Computed values

Compound, Space group, experimental value, Theory, Mean atomic volume [Å3/atom]
Ca4Ag2AuBi, R-3m, -, PET-OMat-S (machine-learned potential), 26.7
FeNi5, P4/mmm, -, PBEsol, 10.5
Cu2ZnSiS4, Fmm2, "Cu2ZnSiS4 (Pmn21): volume 18.26 Å³/atom (296 K, diffraction)", PBEsol, 17.7
OsHCl6, C2/m, -, rev-vdW-DF2, 22.5
Co4Ni3, Immm, -, r2SCAN, 10.6
ordered Mg0.5Hg0.5Se0.25Te0.75, Pm, -, r2SCAN, 32.8
MoCo4, C2/m, -, r2SCAN, 11.6
ordered W0.25Mo0.75P1.5As0.5, Cm, -, HSE12s, 14.9
Ti2TaSi2, P4/mbm, -, PET-MAD-S 1.6 (machine-learned potential), 15.2
Sc4AgIn2Ga, R-3m, -, r2SCAN, 20.9
V4Mo4Cr, I4/mmm, -, MACE-MPA-0 (machine-learned potential), 14.4
ordered Tl2S0.5Se0.5, P-1, -, r2SCAN, 32.6